Calculated properties

Mn₄RuTa in F4̄3m, -1% biaxial strain in the (111) plane
functional: hybrid DFT (HSE06)
remark: without LO-TO splitting
top zone-centre optical mode: 378 cm⁻¹

Si₄Sn in Imma
functional: DFT (PBEsol)
volume: 22 Å³ per atom

AlAuS₂ in C2/c
functional: DFT (PBEsol)
remark: doubtful
static dielectric constant: 13

Nb5W3 in P4/mmm
functional: PET-OMAD-S (machine-learned potential)
incompressibility: 193 GPa

ZnGeTe2 in P3m1
functional: revM06
computed smallest valence-to-conduction band gap at the same k-point: 3.230 eV

NbPdSi in Pnma
functional: PET-OMAD-S (machine-learned potential)
G_VRH: 80.27 GPa
Young's modulus (Voigt–Reuss–Hill average): 211.3 GPa
isotropic Poisson ratio (VRH): 0.316
longitudinal sound velocity v_l (polycrystalline): 5.924 km/s
transverse wave speed c_T in a polycrystalline solid: 3.071 km/s
elastic-constant Debye temperature T_D: 416.9 K

Ge₂N₄Si in Imma, -0.75% biaxial strain in the (001) plane
functional: DFT (r2SCAN)
remark: without LO-TO splitting
top zone-centre optical mode: 914 cm⁻¹

CoTa₂ in I4/mcm, -2% biaxial strain in the (110) plane
functional: PET-OMAD-S (machine-learned potential)
volume: 15 Å³ per atom
experimental value: unstrained CoTa2 (I4/mcm): volume 15.49 Å³/atom (diffraction)

Ag2Cd2In2TeSe5 in P1
functional: PET-OMat-S (machine-learned potential)
volume: 30 Å³ per atom

Mg₂O₄Si in Fd3̄m, -3% uniaxial strain along [111]
functional: rigid-ion Morse (force field)
volume: 10 Å³ per atom
experimental value: unstrained Mg2O4Si (Fd-3m): volume 9.36 Å³/atom (diffraction)

C₅Ta₆ in C2/m
functional: DFT (PBEsol)
incompressibility: 289 GPa

Hf2CrMn3 in R-3m
functional: DFT (PBEsol)
remark: without LO-TO splitting
top zone-centre optical mode: 352 cm⁻¹